tetragonal Sr₂InAg₄Ga₃ (space group P-4m2) | r2SCAN | formation energy -0.3 eV atom⁻¹
rhombohedral Mg₂Sc₂Pt₃ (space group R-3m), ε_biax = +3% in the (0001) plane, all other strains zero | PET-OMAD-S (machine-learned potential) | ΔE vs. the undeformed cell 24.19 meV atom⁻¹ | ⟨σ∥⟩ (tension positive) 6.593 GPa
Hf3Zr6Ti3Fe2Se4 (space group P31m), at 6 GPa | r2SCAN | volume change -4.135 %
RaMnTeO6 (space group P312), at 6 GPa | LAK | highest spin moment of any atom 2.853 Bohr magnetons
rhombohedral Zn₃HgS₂Se₂ (space group R3m) | PBEsol | cell volume per atom 22 A^3/atom
Ba2CuAgSb2 (space group P-6m2), +2% uniaxial strain along [11-20] | r2SCAN | lattice constant c 9.382 Å | mass per unit volume 6.167 g/cm³ | ⟨dNN⟩ 3.014 Å | minimum first-shell coordination distance d_min of Ag 2.746 Å | longest center-to-vertex distance in the Ag coordination polyhedron 2.768 Å | average lateral strain -0.514 %
monoclinic C₆H₆N₂O₅ (space group P2₁/c), external pressure of 4 GPa | HSE06+D3 | cell volume per atom 8 A^3/atom; vs experiment: C6H6N2O5 (P21/c) at ambient pressure: volume = 10.14 Å³/atom (150 K, diffraction)
orthorhombic Mn₃B (space group Pnma) | r2SCAN | mass per unit volume 6.195 g/cm³ | ⟨dNN⟩ 2.160 Å | lattice constant a 5.584 Å | unit cell dimension b 7.075 Å | lattice constant c 4.766 Å | ⟨dNN⟩ (B site, 6-fold coordination) 2.178 Å
NbIr2Al5 (space group I4/mmm), on the lattice of NbNi2Al5 | PBEsol | DOS near EF (about ±0.2 eV) 0.118 states/eV per atom | Hill shear modulus 130.9 GPa | Young's modulus (Voigt–Reuss–Hill average) 329.5 GPa | stiffness matrix element C11 393.3 GPa | stiffness matrix element C12 154.7 GPa | stiffness matrix element C13 158.3 GPa
trigonal ZrSn₂S₆ (space group P-31m), P-31m-ordered, unlike-pair fraction 67% | LDA | calculated band gap 0.5 eV
trigonal Pd₉SnPb₂ (space group P-3m1) | mBEEF | DOS near EF (about ±0.4 eV) 0.462 states/eV per atom
Mn2CuGa (space group P4/mmm) | TM | magnetization M 1.4 μB per atom
orthorhombic Cu₂InSn (space group Amm2) | r2SCAN | formation energy 0.0 eV atom⁻¹
monoclinic Cs₂Hg₂Te₃ (space group C2/m) | B1WC | calculated band gap 1.0 eV
orthorhombic InGeTe₄ (space group Cmc2₁), external pressure of 1.5 GPa | rev-vdW-DF2 | DOS near EF (about ±0.4 eV) 0.518 states/eV per atom
TiCuPt3Al (space group Amm2) | PBEsol | DOS near EF (about ±0.2 eV) 0.584 states/eV per atom